[DFT (LDA)] Nb2CS2, Sb on the Nb site in a sheet, site fraction 1/14: DOS near EF (about ±0.4 eV) = 0.293 states/eV per atom
[DFT (r2SCAN)] alpha-GeSe (space group Pnma), sheet, 4 layers: CBM depth below vacuum = 3.68 eV; vs lab value: GeSe (Pnma): electron affinity = 4.27 eV (ionisation energy less the band gap)
[DFT (r2SCAN)] W2CTa (space group R-3m), In substituting for Ta, 1 in 7: DOS near EF (about ±0.4 eV) = 0.459 states/eV per atom
[DFT (r2SCAN)] Mg6CuSb (space group #38), neutral Cu-site vacancy, 32-atom supercell: DOS near EF (about ±0.4 eV) = 0.333 states/eV per atom
[HSE06+D3(BJ)] ferroelectric LiTaO3: theoretical largest energy gap near the Fermi level = 5.391 eV, theoretical E_gap (HOMO-LUMO) = 5.391 eV; vs lab value: band gap = 4.7 eV
[DFT-PBEsol] anti-bixbyite Be3P2, Al on the Be site, site fraction 1/24 (remark: doubtful): substitution energy = 1.13 eV
[DFT-PBE] LiPt (space group #221), neutral Li-site vacancy, 32-atom supercell: mean radial displacement of the defect's first coordination shell (positive outward) = -0.073 Å, largest displacement of a host atom = 0.073 Å
[WC] ordered Mg0.5Zn0.5O (space group #156), neutral Mg-site vacancy, biaxially strained by -1% in the (0001) plane, cell of 36 atoms: theoretical largest energy gap near the Fermi level = 1.821 eV, theoretical E_gap (HOMO-LUMO) = 0.000 eV; vs lab value: Mg0.5Zn0.5O (alloy): band gap = 4.5 eV (film, metastable solid solution)